Computed values

Q: What does DD-RSH-CAM with spin-orbit coupling give for tetragonal Y₂Hf₂O₅Se₂ (I4/mmm, No. 139)?
A: The computed band gap is 3.44 eV.

Task: estimate the r²SCAN result for MgNiAl3 (P21/m).
Answer: magnetic moment 0.00 μB/atom

Task: estimate the perturbation theory (r2SCAN) result for orthorhombic Mg₂ZnSe₂S (Cmc2₁, No. 36).
Answer: electronic permittivity, as AMSET was given it 4.6

Q: What does Ziman's formula (on r2SCAN's electron-phonon coupling, with PBEsol's spin-orbit correction) give for tetragonal ScSn₂ (I4₁/amd, No. 141)?
A: The rise of the phonon-limited resistivity with temperature at 300 K in r2SCAN, with any correction for spin-orbit coupling is 0.354 % per K.

Task: estimate the r2SCAN+U result for Sr6MnSc(BO3)6 (P-1).
Answer: density 4.24 g/cm³ and energy above competing phases -2 meV/atom

Task: estimate the r²SCAN result for CaMgGeO₄ olivine.
Answer: volume 12.8 Å³/atom

Task: estimate the HSE06 result for rhombohedral ZnInGaO₄ (R3m, No. 160).
Answer: computed least direct gap 3.01 eV
When ZnInGaO4 (R-3m) is measured, the band gap is 3.27 eV (powder, optical gap).

Task: estimate the r²SCAN result for SrSb (P-62m).
Answer: density 4.61 g/cm³, energy above competing phases -22 meV/atom and cohesive energy 3.34 eV/atom

Q: What does HSE06 give for hexagonal LuGaO₃ (P6₃cm, No. 185)?
A: The formation energy is -2.83 eV/atom.

Task: estimate the AMSET without the carriers' screening of phonons (r2SCAN's bands fitted to HSE06's, with spin-orbit coupling) result for scheelite-type SrWO₄.
Answer: mobility of electrons at 900 K by AMSET 0.0 cm²/(V s), peak power factor with electrons at 900 K by AMSET 1.3 μW/(cm K²), Seebeck coefficient with 10¹⁹ electrons per cm³ at 900 K by AMSET -597 μV/K, peak figure of merit with electrons at 900 K for an assumed lattice 0.12, mobility of electrons at 900 K by AMSET along the second-best axis 0.0 cm²/(V s) and rate at which polar phonons scatter electrons in the pure crystal at 900 K 1278.6 per ps

Q: What does r2SCAN+rVV10 give for LiAgHgI4 (I-4)?
A: The density is 5.44 g/cm³, the energy above competing phases is 9 meV/atom and the cohesive energy is 2.22 eV/atom.

Q: What does r²SCAN give for the orthorhombic CoGe₂(201) surface (Cmce, No. 64) (no spin)?
A: The surface energy is 1.21 J/m2.

Task: estimate the r2SCAN+U result for trirutile Cr₂MoO₆.
Answer: magnetic moment 0.00 μB/atom

Q: What does PBE0 give for rhombohedral ZnHfO₃ (R3̄, No. 148)?
A: The magnetic moment is 0.00 μB/atom.

Q: What does PBEsol give for monoclinic Mn₅O₈ (C2/m, No. 12)?
A: The mean linear thermal expansion at 300 K in the full quasi-harmonic approximation by PBEsol is 6.0 10⁻⁶/K and the share of the positive part of the expansion at 300 K that modes with a negative Grüneisen parameter cancel, by PBEsol is 20 %.

Q: What does HSE06+D3 give for tetragonal NaZn₂InTe₄ (I4̄2m, No. 121)?
A: The volume is 31.4 Å³/atom.

Task: estimate the r²SCAN result for CaAl2Si2-type BaMg₂As₂.
Answer: magnetic moment 0.00 μB/atom

Q: What does r2SCAN+rVV10 give for the trigonal Ca₂In₂SeS₄(0001) surface (P3̄m1, No. 164)?
A: The ionization potential is 5.54 eV.

Task: estimate the r2SCAN+U result for orthorhombic Ni₃(AsO₄)₂ (remark: without scattering by spins).
Answer: lattice thermal conductivity along a at 300 K by the Boltzmann equation in r2SCAN+U 14.87 W/(m K), lattice thermal conductivity along b at 300 K by the Boltzmann equation in r2SCAN+U 13.02 W/(m K), lattice thermal conductivity along c at 300 K by the Boltzmann equation in r2SCAN+U 16.63 W/(m K), lattice thermal conductivity in its best direction at 300 K by the Boltzmann equation in r2SCAN+U 16.63 W/(m K) and mean lattice thermal conductivity with one isotope of each element at 300 K by the Boltzmann equation in r2SCAN+U 14.98 W/(m K)

Task: estimate the r²SCAN result for rhombohedral LaThN₂ (R3̄m, No. 166).
Answer: volume 17.9 Å³/atom

Q: What does PBEsol give for the tetragonal Nb₄N₃(001) surface?
A: The surface energy is 1.94 J/m2.

Q: What does r2SCAN+rVV10 give for the cubic Rb₂HgAsI₆(211) surface (Fm3̄m, No. 225)?
A: The work function is 5.06 eV.

Q: What does Meep, on r2SCAN give for tetragonal NaGdBi (I4/mmm, No. 139)?
A: The wire-grid extinction ratio at 193 nm is 9.5 dB and the wire-grid transmittance at 193 nm is 24 %.

Q: What does r²SCAN give for monoclinic Ca₅Si₂N₆ (C2/m, No. 12)?
A: The shear modulus is 52 GPa and the Young's modulus is 133 GPa.

Task: estimate the BSE on r2SCAN result for monoclinic Ag₂HgGeTe₂S₂ (C2, No. 5).
Answer: linear dichroism of the S K edge 0.20 Mb and depth of the S K edge's first peak under the conduction band by the Bethe-Salpeter equation -0.9 eV

Task: estimate the HSE06 result for triclinic HfZr₃O₈ (P1, No. 1).
Answer: computed least direct gap 5.74 eV

Task: estimate the r2SCAN+rVV10 result for the orthorhombic Zr₃Ag₄Zn₂(130) surface (Cccm, No. 66).
Answer: surface energy 2.01 J/m2

Q: What does r2SCAN+U+rVV10 give for the trigonal K₂TiF₆(0001) surface (P3̄m1, No. 164)?
A: The ionization potential is 8.47 eV.

Q: What does r²SCAN give for Nd3FeO6 (Cmc21) (remark: without LO-TO splitting)?
A: The highest zone-center phonon is 643 cm-1.

Task: estimate the r²SCAN result for hexagonal Hf₅Sn₃B (P6₃/mcm, No. 193).
Answer: volume 19.7 Å³/atom

Task: estimate the r2SCANh result for orthorhombic Na₂W₂O₇ (Cmc2₁, No. 36).
Answer: magnetic moment 0.00 μB/atom

Q: What does r2SCAN+rVV10 give for the tetragonal Cd₄Te₃S(114) surface (P4̄m2, No. 115)?
A: The surface energy is 0.38 J/m2.